We ran GFN1-xTB (tight binding) on tetradymite-type Bi2Te2Se in No. 166 ([1-100] axis strained uniaxially by +3%) and found that its frequency of the lowest Γ-point optical mode (negative values denote imaginary frequencies) is 33.98 cm-1.
We ran DFT (PBEsol) on NaCa2AsO in No. 123 and found that its frequency of the lowest Γ-point optical mode (negative values denote imaginary frequencies) is 101.5 cm-1.
When SnSi3 in No. 44 ([001] axis strained uniaxially by -1.6%) is calculated with GFN1-xTB (tight binding), the frequency of the lowest Γ-point optical mode (negative values denote imaginary frequencies) is 34.86 cm-1.
We ran MACE-MPA-0 (machine-learned potential) on TiNb2Cr in No. 123 and found that its frequency of the lowest Γ-point optical mode (negative values denote imaginary frequencies) is 106.9 cm-1.
We ran DFT (PBEsol) on Ge3Se4O2 in No. 1 (ε_biax = -2.4% in the (010) plane) and found that its frequency of the lowest Γ-point optical mode (negative values denote imaginary frequencies) is 36.46 cm-1, its ε∞ (isotropic average) is 8.213 and its mean long-wavelength refractive index is 2.866.
We ran r2SCAN meta-GGA on Y2Rh2Cu in Immm and found that its frequency of the lowest Γ-point optical mode (negative values denote imaginary frequencies) is 100.7 cm-1.
When RhPtAl2 in No. 123 is calculated with optPBE-vdW, the frequency of the lowest Γ-point optical mode (negative values denote imaginary frequencies) is 65.29 cm-1.
When beta-PbO2 in P42/mnm (+0.5% biaxial strain in the (110) plane) is calculated with DFT (PBEsol), the frequency of the lowest Γ-point optical mode (negative values denote imaginary frequencies) is 16.38 cm-1.
We ran rVV10 on 4H-tin disulfide and found that its frequency of the lowest Γ-point optical mode (negative values denote imaginary frequencies) is 28.65 cm-1, its average lattice thermal conductivity at 300 K is 7.314 W/m·K, its lattice contribution to the thermal conductivity normal to the c axis at 300 K is 9.973 W/m·K, its κph ∥ c at 300 K is 1.995 W/m·K and its direction-averaged lattice contribution to the thermal conductivity at 300 K with every element isotopically pure is 7.434 W/m·K. Experiment gives SnS2 (P-3m1) a thermal conductivity of 3.45 W/(m K) (nanostructure, 16 nm, in the basal plane, 295 K, microfabricated thermoelectric measurement platform).
When NiAsS in Pmn21 is calculated with r2SCAN meta-GGA, the frequency of the lowest Γ-point optical mode (negative values denote imaginary frequencies) is 127.9 cm-1.
We ran r2SCAN meta-GGA on W4Nb7Mo in No. 139 and found that its frequency of the lowest Γ-point optical mode (negative values denote imaginary frequencies) is 65.68 cm-1.
We ran BEEF-vdW on MoCu2 in I4/mmm and found that its frequency of the lowest Γ-point optical mode (negative values denote imaginary frequencies) is 145.3 cm-1.
We ran HSE06 hybrid DFT on Zr5Co in No. 123 and found that its frequency of the lowest Γ-point optical mode (negative values denote imaginary frequencies) is 65.08 cm-1.
We ran DFT (PBEsol) on Ba5P4 in No. 64 (ε_biax = -1.5% in the (001) plane) and found that its frequency of the lowest Γ-point optical mode (negative values denote imaginary frequencies) is 26.72 cm-1.
When InSb3STe5 in No. 6 (lattice fixed to that of BiSb3STe5) is calculated with r2SCAN+D3(BJ), the frequency of the lowest Γ-point optical mode (negative values denote imaginary frequencies) is 32.27 cm-1.
We ran DFT (PBEsol) on NiPt in No. 166 (ε_biax = +1.5% in the (10-10) plane) and found that its frequency of the lowest Γ-point optical mode (negative values denote imaginary frequencies) is 126.9 cm-1.